Computed values

Compound, Space group, System, Method, Result, observed
TiHg2I6, #2, compare: mixture, DFT (LDA), LDA equilibrium volume 32.70 Å3/atom; E_f (LDA) -0.441 eV per atom, -
CdSi4P4Te, #11, -, r²SCAN+rVV10, bulk modulus B 32 GPa, -
potassium metaarsenate, #214, -, DFT-HSE06, calculated bandgap 4.87 eV, -
TiK2P2, #72, -, HSEsol, calculated min. direct gap 1.03 eV; density 2.20 g cm⁻³; E_compound − E_competing phases 21 meV per atom, -
PbIr4LaB4, #22, -, DFT-r2SCAN, ΔHf -0.52 eV per atom, -
ZnBe3ReN5, Cc, -, DFT-r2SCAN, high-frequency dielectric constant ε∞ (r2SCAN) 7.19, -
Hf2Ni, I4/mcm, -, DFT-r2SCAN, ΔHf -0.32 eV per atom, -
Mn5Ni2O12, #2, -, DFT-PBE, calculated bandgap 0.47 eV, -
Gd2O2(CO3), Cmcm, -, DFT-r2SCAN, ΔHf -2.99 eV per atom, -
strontium lutetium oxide, #227, -, DFT-HSE06, ΔHf -3.42 eV per atom, -
L21 InCu2Ce, -, -, DFT-PBE, average volume per atom 19.3 Å3/atom, volume = 19.57 Å³/atom (diffraction)
LuScFe4, F-43m, -, DFT-r2SCAN, largest atomic magnetic moment 2.49 Bohr magnetons; volume magnetization μ0M 0.91 T; Fermi-level spin polarization magnitude 58 %; energy change from FM to the most stable non-FM ordering 122 meV per magnetic atom, -
LiY2H6, Immm, -, DFT-r2SCAN, density 3.09 g cm⁻³; atomisation energy per atom 3.23 eV per atom; N(EF) 0.19 per eV per atom, -
Ga4Mn3Si3N10, #1, -, DFT-r2SCAN, average volume per atom 10.9 Å3/atom, -
lithium cobalt phosphate, #4, -, r²SCAN+U, E_compound − E_competing phases 19 meV per atom, -
MoRe2Se4, P-1, -, r²SCAN with spin-orbit coupling, r²SCAN spin-splitting energy ΔE at the VBM 0.000 meV; Rashba spin-orbit coupling strength at the top of the valence band in r2SCAN 0.00 eV Å; CB-edge spin splitting Δc from r2SCAN 0.000 meV; Rashba coupling strength αR at the bottom of the conduction band in r2SCAN 0.00 eV Å; valence-band-edge valley splitting calculated with r²SCAN 0.000 meV, -
V3O7, P21/m, -, r²SCAN+U, density 3.04 g cm⁻³, V3O7 (C2/c): density = 3.61 g/cm³
Au2Y, #227, -, DFT-PBE, density 12.52 g cm⁻³; E_compound − E_competing phases 323 meV per atom; atomisation energy per atom 3.98 eV per atom; N(EF) 0.91 per eV per atom, -
Ba4Zn2Ta2O11, I4/mmm, -, DFT-HSE06, calculated bandgap 4.46 eV, -
V3Mo3Ge2, R32, -, DFT-r2SCAN, bulk modulus B 229 GPa, -
manganochromite (manganese chromite), -, -, r²SCAN+rVV10, ΔHf -2.39 eV per atom, -
Pb4MgTiNb2O12, Pmm2, -, DFT-r2SCAN, total magnetic moment per atom 0.00 μB per atom, -
AgMn2FeSe4, I-42m, -, DFT-r2SCAN, density 5.01 g cm⁻³; E_compound − E_competing phases -2 meV per atom; atomisation energy per atom 3.64 eV per atom, -
CrAgP2Se6, #163, -, r²SCAN+rVV10, calculated bandgap 1.02 eV, -
LaCuTc2O6, R32, -, DFT-r2SCAN, calculated bandgap 0.76 eV, -
Fe6Li7O13, #148, -, r²SCAN+U, density 4.23 g cm⁻³; E_compound − E_competing phases 52 meV per atom, -
Hg3S2F2, #199, -, DFT-PBE, calculated bandgap 1.88 eV, -
Lu2NaHF6, #143, -, DFT-HSE06, calculated min. direct gap 5.93 eV; density 6.68 g cm⁻³; E_compound − E_competing phases 22 meV per atom, -
Li5Mn3Sb4, P-43m, -, DFT-r2SCAN, largest atomic magnetic moment 4.38 Bohr magnetons; volume magnetization μ0M 0.60 T; Fermi-level spin polarization magnitude 100 %; energy change from FM to the most stable non-FM ordering 17.3 meV per magnetic atom, -
As3SeCl, #157, -, r²SCAN+D4, total magnetic moment per atom 0.00 μB per atom, -
TiCrB2, Pmc21, -, DFT-r2SCAN, bulk modulus B 260 GPa, -
Ni2CdF7, #14, -, r²SCAN+U, total magnetic moment per atom 0.30 μB per atom, -